Calculated properties

Q: What does DFT (PBE) give for hexagonal Sr$_2$AgAuP$_2$ (No. 187)?
A: The heat of formation is -0.85 eV per atom.

Q: What does DFT (PBE) give for cubic perovskite CsPbI$_3$ (remark: doubtful: it includes the strain energy of another functional's geometry)?
A: The heat of formation is -1.12 eV per atom.
In experiments on CsPbI3 (Pnma), the formation enthalpy is -538.9 kJ/mol, or -1.117 eV/atom (solution calorimetry in DMSO).

Task: estimate the DFT-LDA result for orthorhombic FeNi$_2$ (No. 65).
Answer: heat of formation -0.04 eV per atom

Task: estimate the MS2 result for tetragonal Ca$_2$ZrTiO$_6$ (No. 99) (remark: doubtful: it includes the strain energy of another functional's geometry).
Answer: heat of formation -3.32 eV per atom

Q: What does DFT (PBE) give for rhombohedral HfZr$_2$Ge$_2$O$_{10}$ (No. 166)?
A: The heat of formation is -2.40 eV per atom.

Q: What does PET-OMAD-S (machine-learned potential) give for tetragonal MoTiN$_2$ (No. 123)?
A: The heat of formation is -1.10 eV per atom.

Task: estimate the MS2 result for orthorhombic Mg$_4$HfTiS$_8$ (No. 17).
Answer: heat of formation -1.53 eV per atom

Q: What does DFT (r2SCAN) give for rhombohedral Hf$_2$Zr$_2$NbN$_5$ (No. 160)?
A: The heat of formation is -1.76 eV per atom.

Task: estimate the PET-OMat-S+D3(BJ) (machine-learned potential) result for hexagonal ordered In$_{0.5}$Ga$_{0.5}$Te (No. 187).
Answer: heat of formation -0.29 eV per atom

Q: What does DFT (PBE) give for cubic Ni$_4$SnBi$_{12}$ (No. 204)?
A: The heat of formation is 0.01 eV per atom.

Task: estimate the DFT (PBE) result for orthorhombic NiCu (No. 43) (remark: doubtful: it includes the strain energy of another functional's geometry).
Answer: heat of formation 0.07 eV per atom

Task: estimate the LAK result for tetragonal Al$_3$Ti$_2$N$_3$O$_4$ (No. 119) (remark: doubtful: it includes the strain energy of another functional's geometry).
Answer: heat of formation -1.49 eV per atom

Q: What does PET-OMat-S (machine-learned potential) give for L12 Pd$_3$Fe?
A: The heat of formation is -0.11 eV per atom.
Experimentally, Pd3Fe (Pm-3m) has a formation enthalpy of -63.99 kJ/mol (high-temperature direct synthesis calorimetry).

Task: estimate the optB86b-vdW result for rhombohedral GeTaCSn (No. 160) (remark: doubtful: it includes the strain energy of another functional's geometry).
Answer: heat of formation 0.33 eV per atom

Q: What does TPSS give for Ti2NbHfSi4 (Pmmm) (remark: doubtful: it includes the strain energy of another functional's geometry)?
A: The heat of formation is -0.51 eV per atom.

Task: estimate the revPBE result for BaSr2TiCrO8 (R3m) (remark: doubtful: it includes the strain energy of another functional's geometry).
Answer: heat of formation -2.53 eV per atom

Q: What does SevenNet-l3i5 (machine-learned potential) give for BaSr2Ti3O9 (P-3m1)?
A: The heat of formation is -3.12 eV per atom.

Task: estimate the DFT (PBE) result for tetragonal ScTaO$_4$ (No. 115).
Answer: heat of formation -3.03 eV per atom

Task: estimate the DFT (PBE) result for NiSi3P4 (I-42m) (remark: doubtful: it includes the strain energy of another functional's geometry).
Answer: heat of formation -0.26 eV per atom

Task: estimate the DFT (PBE) result for Ti4VC5 (R-3m).
Answer: heat of formation -0.82 eV per atom

Task: estimate the DFT (PBEsol) result for trigonal Pb$_2$Si$_4$CGe$_5$ (No. 156).
Answer: heat of formation 0.41 eV per atom

Q: What does PET-OMat-S (machine-learned potential) give for orthorhombic RuNiCu$_2$Al$_4$ (No. 47)?
A: The heat of formation is -0.47 eV per atom.

Q: What does optB88-vdW give for hexagonal CaGa$_2$ (No. 194)?
A: The heat of formation is -0.57 eV per atom.
Experiment gives it a formation enthalpy of -116 kJ/mol (give or take 0.05, at 298 K, by liquid-gallium solution calorimetry).

Q: What does DFT (PBEsol) give for rhombohedral CdGePSb (No. 160)?
A: The heat of formation is 0.21 eV per atom.